Computed values

CoPtGeSi(1 0 0) (Pmn21, #31), 3.5 Å film
functional: PW91
work function φ: 4.67 eV

InAl4P5 (R3m, #160)
functional: PBE
remark: doubtful: it includes the strain energy of another functional's geometry
heat of formation: -0.53 eV atom⁻¹

HgZnSTe (P3m1, #156), Ga_Hg defect (next to 4 S), 1 in 8
functional: PBEsol
cell parameter a: 4.232 angstrom
unit cell dimension c: 13.66 angstrom
mean dopant-site bond length (CN = 4): 2.355 angstrom
relative variation of the volume per atom: -0.660 %

SnGeO4 (I41md, #109)
functional: MACE-MPA-0+D3(BJ) (machine-learned potential)
cell volume per atom: 11.0 A^3/atom

Heusler ScCu2In, Mn_Cu defect, 1 in 16
functional: PBEsol
cell parameter a: 6.326 angstrom
mean dopant-site bond length (CN = 8): 2.765 angstrom
relative variation of the volume per atom: 0.462 %

AlSb(1 1 0) (F-43m, #216), 11.0 Å film
functional: PET-OMat-S (machine-learned potential)
E_surf: 0.55 J/m^2

WMoCuAl5 (P4/mmm, #123)
functional: PBE
cell parameter a: 3.787 angstrom
unit cell dimension c: 8.245 angstrom

Ag3O4 (P21/c, #14)
functional: PBEsol
cell parameter a: 3.612 angstrom
lattice parameter b: 9.170 angstrom
unit cell dimension c: 5.620 angstrom
ρ: 7.145 g/cm3
nearest-neighbor distance averaged over all atoms: 2.027 angstrom
lattice angle β of the conventional cell: 104.6 deg
experiment: a = 3.579, b = 9.208, c = 5.677 Å (X-ray diffraction, on the paper's own axes)

MoB2 (P63/mmc, #194), Vac_B (q = 0) defect (site 2 of 3), 48-atom cell, B-rich
functional: LDA
remark: doubtful: it includes the strain energy of another functional's geometry
defect formation energy: 0.72 eV

GeSi5N8 (Pm, #6), Al_Si defect (site 4 of 5), 10% Al
functional: LDA
remark: doubtful
total spin moment per cell: 0.371 Bohr magnetons
largest atomic spin magnetic moment: 0.125 Bohr magnetons

Sc3BIn (R-3m, #166), Ga_B defect, 1 in 7
functional: PBE
substitution energy E_sub: 1.34 eV

AlCu (R-3m, #166), Ir_Al defect, 1 in 16
functional: PBE
substitution energy E_sub: -1.05 eV

BiSb (R3m), (11-20) surface, 4.5 Å film
functional: PBE0@PBE
remark: doubtful: the step to a band edge, which was taken from another method's bands, may not hold here
conduction band minimum below the vacuum level: 3.94 eV

Sn2GeSi (P3m1, #156)
functional: PBEsol
DOS within ~0.4 eV of EF: 0.150 states/eV per atom

Zr3GeO8 (I-42m, #121), Vac_Zr (q = 0) defect (4-fold site), 24-atom cell
functional: mBJ
calculated gap between the highest occupied and lowest unoccupied levels: 2.665 eV

CdHgZnS3 (P3m1, #156)
functional: PBE
cell parameter a: 4.082 angstrom
unit cell dimension c: 20.18 angstrom